DFT results

Q: What does PBEsol on HSE06 bands + spin-orbit coupling give for Mg2ZnO3 (I4/mmm)?
A: The directionally averaged electron mobility at 300 K is 266.2 cm2/V·s, the ab-plane electron mobility μe at T = 300 K is 269.9 cm2/V·s, the μe,∥c (300 K) is 258.9 cm2/V·s, the μn (∥ strain plane, avg., 300 K) is 269.9 cm2/V·s and the cross-plane electron mobility (normal to the strained plane, 300 K) is 258.9 cm2/V·s.

Task: estimate the PBEsol on HSE06 bands + spin-orbit coupling result for wurtzite indium(III) nitride (P6₃mc) (uniaxial strain ε = -1% along [0001]) (remark: doubtful: the result may have an error that comes from the set-up or the analysis).
Answer: directionally averaged electron mobility at 300 K 4860 cm2/V·s, longitudinal electron mobility (parallel to stress, 300 K) 4063 cm2/V·s and average electron mobility perpendicular to the stress at 300 K 5259 cm2/V·s
As measured, unstrained InN (P63mc) has an electron mobility of 3100 cm²/(V s) (300 K, Hall mobility, relatively pure samples).

Q: What does PBEsol on HSE06 bands + spin-orbit coupling give for wurtzite beryllium telluride (remark: doubtful)?
A: The directionally averaged electron mobility at 300 K is 226.5 cm2/V·s, the ab-plane electron mobility μe at T = 300 K is 295.6 cm2/V·s, the μe,∥c (300 K) is 88.30 cm2/V·s, the μh (300 K, directional average) is 1037 cm2/V·s and the hole mobility within the (001) plane at 300 K is 1293 cm2/V·s.
Experimentally, BeTe (zincblende, F-43m) has a hole mobility of 20 cm²/(V s) (298 K).

Q: What does PBEsol on HSE06 bands + spin-orbit coupling give for Mg2Si (Fm-3m) (-1.5% uniaxial strain along [001])?
A: The directionally averaged electron mobility at 300 K is 571.9 cm2/V·s, the longitudinal electron mobility (parallel to stress, 300 K) is 367.2 cm2/V·s and the average electron mobility perpendicular to the stress at 300 K is 674.3 cm2/V·s.
When unstrained Mg2Si (Fm-3m) is measured, the electron mobility is 405 cm²/(V s) (300 K).

Q: What does PBEsol on HSE06 bands + spin-orbit coupling give for wurtzite silicon carbide?
A: The directionally averaged electron mobility at 300 K is 1578 cm2/V·s, the ab-plane electron mobility μe at T = 300 K is 1304 cm2/V·s, the μe,∥c (300 K) is 2124 cm2/V·s, the μn (∥ strain plane, avg., 300 K) is 1304 cm2/V·s, the cross-plane electron mobility (normal to the strained plane, 300 K) is 2124 cm2/V·s and the μh (300 K, directional average) is 134.5 cm2/V·s.
Measurements on SiC (4H, P63mc) find an electron mobility of 1000 cm²/(V s) (along c, 298 K, light doping, 1e14 cm-3). Measurements on SiC (6-layer polytype, P63mc) find an electron mobility of 400 cm²/(V s) (300 K, handbook's upper value for pure samples). Measurements on SiC (6H, P63mc) find an electron mobility of 400 cm²/(V s) (in the basal plane, donor doping 1e16 cm-3) and a hole mobility of 40 cm²/(V s) (300 K, drift mobility).

Task: estimate the PBEsol on HSE06 bands + spin-orbit coupling result for AlInN₂ (P3m1) (-3.6% (101̄0) biaxial strain).
Answer: directionally averaged electron mobility at 300 K 693.4 cm2/V·s, μn (∥ strain plane, avg., 300 K) 660.2 cm2/V·s, cross-plane electron mobility (normal to the strained plane, 300 K) 759.8 cm2/V·s, μh (300 K, directional average) 57.09 cm2/V·s, μp (∥ strained plane, avg., 300 K) 70.20 cm2/V·s and μh,⊥ (⊥ to strained plane, T = 300 K) 30.88 cm2/V·s

Q: What does PBEsol on HSE06 bands + spin-orbit coupling give for zinc-blende ZnTe?
A: The directionally averaged electron mobility at 300 K is 1425 cm2/V·s and the μh (300 K, directional average) is 168.5 cm2/V·s.
Measurements on ZnTe (F-43m) find an electron mobility of 340 cm²/(V s) (sphalerite, 298 K) and a hole mobility of 0.01 m²/(V s) (300 K, p-type).

Q: What does PBEsol on HSE06 bands + spin-orbit coupling give for B₃N₂P (I4̄m2) (+1% (100) biaxial strain)?
A: The directionally averaged electron mobility at 300 K is 450.1 cm2/V·s, the μn (∥ strain plane, avg., 300 K) is 463.0 cm2/V·s, the cross-plane electron mobility (normal to the strained plane, 300 K) is 424.3 cm2/V·s and the μp (∥ strained plane, avg., 300 K) is 11.63 cm2/V·s.

Task: estimate the PBEsol on HSE06 bands + spin-orbit coupling result for B3 aluminum antimonide (uniaxial strain ε = -1.5% along [110]).
Answer: directionally averaged electron mobility at 300 K 385.3 cm2/V·s, longitudinal electron mobility (parallel to stress, 300 K) 311.2 cm2/V·s, average electron mobility perpendicular to the stress at 300 K 422.3 cm2/V·s, μh (300 K, directional average) 855.2 cm2/V·s, hole mobility parallel to the applied stress at 300 K 1549 cm2/V·s and mean transverse hole mobility μh (⊥ loading axis, T = 300 K) 508.5 cm2/V·s
When unstrained AlSb (cubic, F-43m) is measured, the electron mobility is 200 cm²/(V s) (300 K). When unstrained AlSb (zincblende, F-43m) is measured, the hole mobility is 400 cm²/(V s) (300 K).

Q: What does PBEsol on HSE06 bands + spin-orbit coupling give for AlGaP₂ (P3m1)?
A: The directionally averaged electron mobility at 300 K is 405.1 cm2/V·s, the ab-plane electron mobility μe at T = 300 K is 395.7 cm2/V·s, the μe,∥c (300 K) is 423.9 cm2/V·s, the μh (300 K, directional average) is 166.3 cm2/V·s, the hole mobility within the (001) plane at 300 K is 191.2 cm2/V·s and the c-axis μp at 300 K is 116.5 cm2/V·s.

Q: What does PBEsol on HSE06 bands + spin-orbit coupling give for SeTeZn₂ (P4̄m2) (-3.6% (001) biaxial strain)?
A: The directionally averaged electron mobility at 300 K is 898.6 cm2/V·s, the μn (∥ strain plane, avg., 300 K) is 875.9 cm2/V·s, the cross-plane electron mobility (normal to the strained plane, 300 K) is 943.9 cm2/V·s, the μh (300 K, directional average) is 270.5 cm2/V·s, the μp (∥ strained plane, avg., 300 K) is 320.3 cm2/V·s and the μh,⊥ (⊥ to strained plane, T = 300 K) is 170.9 cm2/V·s.

Q: What does PBEsol on HSE06 bands + spin-orbit coupling give for B₂PSb (R3m)?
A: The directionally averaged electron mobility at 300 K is 569.6 cm2/V·s, the ab-plane electron mobility μe at T = 300 K is 554.1 cm2/V·s, the μe,∥c (300 K) is 600.5 cm2/V·s, the longitudinal electron mobility (parallel to stress, 300 K) is 600.5 cm2/V·s and the average electron mobility perpendicular to the stress at 300 K is 554.1 cm2/V·s.

Q: What does PBEsol on HSE06 bands + spin-orbit coupling give for InN₃Sc₂ (I4/mmm) (uniaxial strain ε = -1.2% along [001])?
A: The directionally averaged electron mobility at 300 K is 307.0 cm2/V·s, the longitudinal electron mobility (parallel to stress, 300 K) is 0.474 cm2/V·s, the average electron mobility perpendicular to the stress at 300 K is 460.2 cm2/V·s and the hole mobility parallel to the applied stress at 300 K is 6.088 cm2/V·s.

Task: estimate the PBEsol on HSE06 bands + spin-orbit coupling result for wurtzite boron nitride ([11̄00]–[0001] shear strain: +3%).
Answer: directionally averaged electron mobility at 300 K 2564 cm2/V·s and μh (300 K, directional average) 682.4 cm2/V·s
As measured, unstrained BN (cubic, F-43m) has an electron mobility of 200 cm²/(V s) (300 K) and a hole mobility of 500 cm²/(V s) (300 K).

Task: estimate the PBEsol on HSE06 bands + spin-orbit coupling result for zinc-blende aluminum arsenide (-0.75% (110) biaxial strain).
Answer: directionally averaged electron mobility at 300 K 480.5 cm2/V·s, μn (∥ strain plane, avg., 300 K) 401.3 cm2/V·s, cross-plane electron mobility (normal to the strained plane, 300 K) 638.8 cm2/V·s, μh (300 K, directional average) 251.3 cm2/V·s, μp (∥ strained plane, avg., 300 K) 320.1 cm2/V·s and μh,⊥ (⊥ to strained plane, T = 300 K) 113.8 cm2/V·s
In the lab, AlAs (F-43m) shows an electron mobility of 280 cm²/(V s) (300 K, weak doping limit). In the lab, unstrained AlAs (zincblende, F-43m) shows a hole mobility of 100 cm²/(V s).

Q: What does PBEsol on HSE06 bands + spin-orbit coupling give for zinc-blende CdS (F-43m) (at 8 GPa)?
A: The directionally averaged electron mobility at 300 K is 331.7 cm2/V·s and the μh (300 K, directional average) is 33.76 cm2/V·s.
Experiment gives CdS (P63mc) at ambient pressure a hole mobility of 0.005 m²/(V s), or 50 cm²/(V s) (300 K, pure). Experiment gives CdS (sphalerite, F-43m) at ambient pressure an electron mobility of 20 cm²/(V s).